First-principles data

DFT (PBE) predicts that CaGa5 (#216) (at 2 GPa) has a cell parameter a of 7.814 Å, a mass per unit volume of 5.412 g/cm^3, an average nearest-neighbor distance ⟨dNN⟩ of 2.913 Å, a minimum first-shell distance around Ca of 3.241 Å, a longest Ca–neighbour distance in the first coordination sphere of 3.383 Å and a relative volume change of -3.859 %.

Experimentally, unstrained CdSnO3 (perovskite type, Pnma) has a density of 7.615 g/cm³ (X-ray cell volume). DFT (PBEsol) gives CdSnO3 (#12) (-1.2% biaxial strain in the (001) plane) a cell parameter a of 13.77 Å, a lattice parameter b of 3.250 Å, a c lattice constant of 6.408 Å, a mass per unit volume of 6.683 g/cm^3, an average nearest-neighbor distance ⟨dNN⟩ of 2.049 Å and a minimum first-shell distance around O of 1.963 Å.

DFT (PBE) predicts that Ga3PAs2 (Cm) has a cell parameter a of 6.935 Å, a lattice parameter b of 12.01 Å, a c lattice constant of 6.936 Å, a mass per unit volume of 4.755 g/cm^3, an average nearest-neighbor distance ⟨dNN⟩ of 2.426 Å and a conventional unit cell angle β of 109.4 deg.

In the lab, unstrained Si3N4 (α, P31c) shows a density of 3.2 g/cm³ (ceramic, hot pressed). In the lab, unstrained Si3N4 (α, hexagonal, P31c) shows a = 7.8 Å. DFT-LDA predicts that alpha-Si3N4 (+2.4% biaxial strain in the (0001) plane) has a cell parameter a of 7.923 Å, a c lattice constant of 5.535 Å, a mass per unit volume of 3.096 g/cm^3, an average nearest-neighbor distance ⟨dNN⟩ of 1.740 Å, a minimum first-shell distance around Si of 1.731 Å and a longest Si–neighbour distance in the first coordination sphere of 1.762 Å.

DFT (PBEsol) predicts that VTa2NbO8 (Pm) has a cell parameter a of 4.789 Å, a lattice parameter b of 2.951 Å, a c lattice constant of 9.609 Å, a mass per unit volume of 7.749 g/cm^3, an average nearest-neighbor distance ⟨dNN⟩ of 1.962 Å and a conventional unit cell angle β of 90.34 deg.

DFT (PBEsol) gives TiMo3C4 (C2/m) (+1% biaxial strain in the (001) plane) a cell parameter a of 10.28 Å, a lattice parameter b of 3.064 Å, a c lattice constant of 5.252 Å, a mass per unit volume of 7.827 g/cm^3, an average nearest-neighbor distance ⟨dNN⟩ of 2.139 Å and a minimum first-shell distance around Mo of 2.122 Å.

DFT (PBE) predicts that CoNiAl2 (#123) has a cell parameter a of 4.061 Å, a c lattice constant of 2.888 Å, a mass per unit volume of 5.982 g/cm^3, an average nearest-neighbor distance ⟨dNN⟩ of 2.492 Å, a minimum first-shell distance around Co of 2.492 Å and a longest Co–neighbour distance in the first coordination sphere of 2.492 Å.

Experimentally, VFe2Al (Fm-3m) has a = 5.763 Å (powder X-ray diffraction). DFT (PBEsol) gives VFe2Al (Fm-3m) a cell parameter a of 5.640 Å, a mass per unit volume of 7.021 g/cm^3 and an average nearest-neighbor distance ⟨dNN⟩ of 2.442 Å.

PBE+D3(BJ) gives ordered W0.5Mo0.5SeTe (#156) a cell parameter a of 3.387 Å, a c lattice constant of 13.20 Å, a mass per unit volume of 8.773 g/cm^3, an average nearest-neighbor distance ⟨dNN⟩ of 2.600 Å, a minimum first-shell distance around Mo of 2.539 Å and a longest Mo–neighbour distance in the first coordination sphere of 2.711 Å.

When unstrained SiC (4H, P63mc) is measured, the density is 3.2 g/cm³. When unstrained SiC (P3m1) is measured, a = 3.08, c = 35.277 Å (diffraction). DFT (r2SCAN) gives 14H-SiC (-1.6% uniaxial strain along [1-100]) a cell parameter a of 3.044 Å, a c lattice constant of 35.27 Å, a mass per unit volume of 3.262 g/cm^3, an average nearest-neighbor distance ⟨dNN⟩ of 1.868 Å, a minimum first-shell distance around C of 1.868 Å and a longest C–neighbour distance in the first coordination sphere of 1.891 Å.

DFT (PBEsol) predicts that SbNbS4 (#82) has a cell parameter a of 5.524 Å, a c lattice constant of 10.90 Å, a mass per unit volume of 3.425 g/cm^3 and an average nearest-neighbor distance ⟨dNN⟩ of 2.331 Å.

DFT (PBEsol) gives Li4AsH (#88) (-0.75% uniaxial strain along [001]) a cell parameter a of 5.347 Å, a c lattice constant of 12.39 Å, a mass per unit volume of 1.944 g/cm^3, an average nearest-neighbor distance ⟨dNN⟩ of 1.974 Å, a minimum first-shell distance around H of 1.865 Å and a longest H–neighbour distance in the first coordination sphere of 1.865 Å.